[DFT (r2SCAN)] La3Os (Pnma, No. 62): ρ_calc = 8.04 g/cm³, E_hull (compound itself excluded from the hull) = 21 meV/atom, cohesive energy = 5.14 eV per atom, DOS at EF = 1.11 per eV per atom
[hybrid DFT (HSE06)] O2Sn (Cmmm, No. 65): formation energy = -1.44 eV per atom; vs measured: O2Sn (tetragonal, P42/mnm): formation enthalpy = -577.63 kJ/mol (298 K)
[optB86b-vdW] HLiO (P4/nmm, No. 129): atomic volume = 8.9 A^3/atom; vs measured: volume = 9.08 Å³/atom (diffraction)
[hybrid DFT (HSE06)] ordered BiI1.5Cl1.5 (Fdd2, No. 43): computed bandgap = 3.39 eV
[DFT (r2SCAN)] FeNiAl2 (Fm-3m): computed bandgap = 0.00 eV
[PBEsol+U] LiMnCrO3 (C2): ν of the most intense IR absorption = 441 1/cm, integrated intensity of the strongest infrared band = 760 km/mol per formula unit, ΣI_IR/V (all modes) = 72.38 km/mol per Å³, IR intensity ratio I_max/ΣI = 18 %, ω_max(Γ) without LO-TO splitting = 548 1/cm
[DFT (r2SCAN)] Cl11Cu2Na7 (P-1, No. 2): atomic volume = 24.2 A^3/atom
[r2SCAN+rVV10] BrCsEuI2 (P4/mbm, No. 127): computed smallest direct gap = 1.29 eV
[DFT (r2SCAN)] Y2NiRuO6 (P21/c): computed bandgap = 0.61 eV
[DFT (r2SCAN)] Cs2LiScBr6 (R-3m): formation energy = -2.02 eV per atom
[r2SCAN+rVV10] dwornikite (NiSO4·H2O): net magnetization = 0.00 μ_B/atom
[r2SCAN+rVV10] Rb2Mo3AuAs3 (P21/m): net magnetization = 0.00 μ_B/atom